Calculated properties

When tetragonal HfZr2TiSe8 in #121 is calculated with MACE-MPA-0 (machine-learned potential), the volume is 24 Å³ per atom. When monoclinic In2AlAs3 in #8 (Imm2 order) is calculated with DFT (PBE), the volume is 27 Å³ per atom. We ran DFT (PBEsol) on monoclinic TiMnS4 in #14 and found that its mean distance from the Ti site to its 6 nearest neighbours is 2.418 Å. In experiments on VC (Fm-3m), the volume is 9.14 Å³/atom (diffraction). We ran SCAN on rock-salt VC in #225 and found that its volume is 9 Å³ per atom. We ran DFT (PBEsol) on InCu3O2 in Cmce and found that its volume is 16 Å³ per atom. When trigonal Al2YLuO6 in #156 is calculated with SevenNet-l3i5 (machine-learned potential) (remark: without LO-TO splitting), the highest zone-center phonon frequency is 834 cm⁻¹. We ran vdW-DF on rhombohedral Sr2LaRuO6 in #148 (+3% biaxial strain in the (11-20) plane, other dimensions held) and found that its net magnetic moment is 0.3 μB per atom. When tetragonal PdMg in #123 is calculated with PET-OMAD-S (machine-learned potential), the shear modulus (Hill average) is 37.62 GPa, the Young's modulus (Hill average) is 100.1 GPa, the elastic constant C11 is 137.2 GPa, the elastic constant C12 is 69.26 GPa, the elastic constant C13 is 90.77 GPa and the elastic constant C33 is 112.4 GPa. When unstrained AlCu (C2/m) is measured, the volume is 14.03 Å³/atom (diffraction). We ran DFT (r2SCAN) on AlCu in P4/mmm (+0.75% biaxial strain in the (001) plane) and found that its volume is 13 Å³ per atom. We ran optB88-vdW on orthorhombic Ge2ZrNbO6 in #25 and found that its formation energy is -2.3 eV per atom. When NaLaTi2O6 in P4/mmm is calculated with DFT (PBEsol), the volume is 12 Å³ per atom. We ran HSE06@PBE on monoclinic Be3ZnO3Se in #6 and found that its calculated smallest direct gap is 1.289 eV. When an isolated sheet of C (-1% biaxial strain in its plane) is calculated with DFT (r2SCAN), the energy relative to the unstrained cell is 7.385 meV/atom and the mean in-plane stress, positive in tension is -4.509 N/m. We ran r2SCAN+SOC on orthorhombic BaSrHfSnO6 in #47 (-1.6% uniaxial strain along [010]) and found that its mean electron effective mass is 0.37 electron masses. When perovskite GdScO3 (+3% biaxial strain in the (001) plane) is calculated with DFT (PBE), the calculated band gap is 3.0 eV. When an isolated sheet of CrMoO6 (on the lattice of WMoO6) is calculated with DFT (PBE) (remark: doubtful), the mean distance to the nearest neighbour is 1.771 Å, the height between the outermost atoms is 6.158 Å and the mean distance from the Cr site to its 5 nearest neighbours is 1.845 Å. In the lab, NbNO (P21/c) shows a volume of 10.65 Å³/atom (diffraction). When baddeleyite-type NbNO is calculated with DFT (PBEsol), the volume is 11 Å³ per atom. When rhombohedral PtCo3SiS2 in #166 (at 15 GPa) is calculated with DFT (PBEsol), the change in volume is -8.519 %. Measurements on In (I4/mmm) at ambient pressure find a plasma energy of 10.9 eV (unrestricted Drude plus two-Lorentz fit). When bct In (at 4 GPa) is calculated with DFT (PBE), the density of states within about 0.2 eV of the Fermi level is 0.436 states/eV per atom, the mean Fermi velocity is 15.35 10⁵ m/s, the Drude plasma energy (mean over directions) is 10.94 eV, the Drude plasma energy (in the basal plane) is 11.15 eV, the Drude plasma energy (along c) is 10.49 eV and the resistivity times mean free path, ρλ (mean over directions) is 6.823 10⁻¹⁶ Ω m². We ran DFT (PBE) on cubic Li4Nd6Mn12Pd in #229 and found that its formation energy is 0.3 eV per atom. In the lab, InN (P63mc) shows a band gap of 0.7 eV (300 K, direct). When wurtzite InN in #186 is calculated with hybrid DFT (HSE06), the calculated smallest direct gap is 0.573 eV. We ran DFT (PBEsol) on Sc5GaN6 in C2/m and found that its mean distance from the Ga site to its 6 nearest neighbours is 2.200 Å. We ran PBE+D3(BJ) on monoclinic ZrVSe2Te2 in #6 (+4.5% shear strain between [010] and [001]) and found that its mean distance to the nearest neighbour is 2.612 Å, its shortest distance from Zr to its first shell of neighbours is 2.620 Å and its longest distance from Zr to its first shell of neighbours is 2.918 Å. We ran hybrid DFT (HSE06) on tetragonal Pb2HfRuO6 in #123 and found that its net magnetic moment is 0.2 μB per atom. We ran PBE+D4 on hexagonal AlB5Sb6 in #187 (remark: doubtful) and found that its density of states within about 0.4 eV of the Fermi level is 0.271 states/eV per atom. Experiment gives unstrained ScCuO2 (3-layer polytype, R-3m) an optical gap of 3.88 eV (powder, UV-vis absorption spectra). When delafossite ScCuO2 in #166 (+2.4% uniaxial strain along [0001]) is calculated with DFT (PBE), the calculated band gap is 2.2 eV. When unstrained Co (P63/mmc) is measured, the volume is 11.08 Å³/atom (diffraction). When hcp Co (+2% uniaxial strain along [0001]) is calculated with MACE-MPA-0 (machine-learned potential), the volume is 11 Å³ per atom. When tetragonal Pb3SnSTe3 in #123 (+1% biaxial strain in the (001) plane) is calculated with SevenNet-l3i5 (machine-learned potential), the volume is 33 Å³ per atom. We ran PBE+D3(BJ) on WMo3S2Se6 in Cm (-3% biaxial strain in the (100) plane) and found that its hole mass (harmonic mean over directions) is 1.314 m_e, its energy relative to the unstrained cell is 27.22 meV/atom and its mean in-plane stress, positive in tension is -7.957 GPa. We ran DFT (PBEsol) on Au3Hg2 in C2/m and found that its volume is 18 Å³ per atom. We ran DFT (PBEsol) on orthorhombic SrCaRu2O6 in #38 and found that its density of states within about 0.2 eV of the Fermi level is 0.640 states/eV per atom. We ran PET-OMat-S+D3(BJ) (machine-learned potential) on trigonal Ga6Al2TeSe7 in #156 and found that its volume is 25 Å³ per atom.